DFT results

Formula  Space group  Theory  Result  measured
Tl4Ta2S11  P-1  AM05  a 8.064 Å; unit cell dimension b 9.065 Å; lattice parameter c 13.226 Å; α 72.58 deg; lattice angle β 89.31 deg; unit-cell parameter γ 84.87 deg  -
Ti₂Na₂Sb₂O  I4/mmm  vdW-DF-cx  a 4.105 Å; lattice parameter c 16.725 Å  a = 4.144, c = 16.561 Å (anti-K2NiF4 type)
LaPO₄ (lanthanum orthophosphate)  P2₁/c  B3LYP  a 6.574 Å; unit cell dimension b 7.162 Å; lattice parameter c 8.344 Å; lattice angle β 125.98 deg  a = 6.839, b = 7.075, c = 6.508 Å (monazite, P21/n setting, powder XRD, on the paper's own axes)
AlMnCu₂ Heusler alloy  -  PBE  a 5.931 Å  a = 5.949 Å (L21, 298 K)
pyrite-type MnTe2  Pa-3  HSEsol  a 6.894 Å  a = 6.94 Å (cP12)
Hg₃AsS₄Br  P6₃mc  PBE+D3  a 7.510 Å; lattice parameter c 9.161 Å  a = 7.437, c = 9.347 Å (single crystal, 293 K, single-crystal X-ray diffraction)
beta-RuP4  P-1  PBE  a 4.745 Å; lattice angle β 90.36 deg; unit-cell parameter γ 100.44 deg  a = 4.713 Å (diffraction, on the paper's own axes)
IrSe₂ (iridium(IV) selenide)  Pnma  PBE+D3  a 20.959 Å; unit cell dimension b 3.764 Å; lattice parameter c 5.942 Å  a = 20.94, b = 3.74, c = 5.93 Å (diffraction, on the paper's own axes)
BiBa₆B₃S₁₂  P2₁/c  r2SCAN  a 12.993 Å; unit cell dimension b 21.239 Å; lattice parameter c 8.483 Å; lattice angle β 101.83 deg  -
trigonal caesium nitrate  -  HSE06+D3  a 10.851 Å; lattice parameter c 7.684 Å  a = 10.95, c = 7.716 Å (II (trigonal), 298 K)
alpha-strontium metasilicate  C2/c  SCAN  a 12.289 Å; unit cell dimension b 7.123 Å; lattice parameter c 10.856 Å; lattice angle β 111.57 deg  a = 12.305, b = 7.129, c = 10.861 Å (single crystal, single-crystal diffraction, on the paper's own axes)
Ta₂K₃AsS₁₁  Cc  revPBE+D3  a 14.211 Å; unit cell dimension b 12.184 Å; lattice parameter c 9.335 Å; lattice angle β 100.11 deg  -
chalcopyrite cadmium silicon diarsenide  I4̄2d  LAK  a 6.020 Å; lattice parameter c 11.057 Å  a = 5.884, c = 10.882 Å (chalcopyrite, 298 K)
LaCuOSe (lanthanum copper oxyselenide)  P4/nmm  r2SCAN  a 4.057 Å; lattice parameter c 8.815 Å  a = 4.067, c = 8.801 Å
SeO₂ (selenium(IV) oxide)  P4₂/mbc  PBE  a 8.785 Å; lattice parameter c 5.208 Å  a = 8.35, c = 5.08 Å (selenolite, 299 K, X-ray diffraction)
zinc aluminate spinel  Fd3̄m  vdW-DF-cx  a 8.111 Å  a = 8.085 Å (gahnite, spinel, 299 K, X-ray diffraction)
Ni₁₂LaB₆  Cmc2₁  vdW-DF-cx  a 9.538 Å; unit cell dimension b 7.350 Å; lattice parameter c 10.995 Å  a = 9.598, b = 7.414, c = 11.075 Å (diffraction, on the paper's own axes)
Al₂Mn₃Si₃O₁₂  Ia3̄d  optB86b-vdW  a 11.657 Å  a = 11.62 Å (291.9 K, X-ray powder diffraction at 18.7 °C)
A15 AuZr₃  Pm3̄n  MS2  a 5.479 Å  a = 5.482 Å (A15)
orpiment (diarsenic trisulfide)  -  r2SCAN  a 4.481 Å; unit cell dimension b 10.083 Å; lattice parameter c 12.201 Å; lattice angle β 111.10 deg  a = 4.263, b = 9.606, c = 12.184 Å (monoclinic alpha (orpiment), 300 K, P21/c setting, synchrotron powder XRD, on the paper's own axes)
Heusler Pd₂LiGe  Fm3̄m  vdW-DF2  a 6.296 Å  a = 6.01 Å (Heusler (L2_1A type), X-ray diffraction)
Cs₂Ba₃P₄O₁₄  P2₁2₁2₁  r2SCAN0  a 8.981 Å; unit cell dimension b 9.612 Å; lattice parameter c 18.722 Å  a = 9.017, b = 9.606, c = 18.689 Å (296 K, diffraction, on the paper's own axes)
rock-salt YSb  Fm-3m  LDA  a 6.060 Å  a = 6.165 Å (NaCl type)
trigonal Se  P3221  r2SCAN  a 4.507 Å; lattice parameter c 4.991 Å  a = 4.364, c = 4.959 Å (metallic, hexagonal A8, 298 K)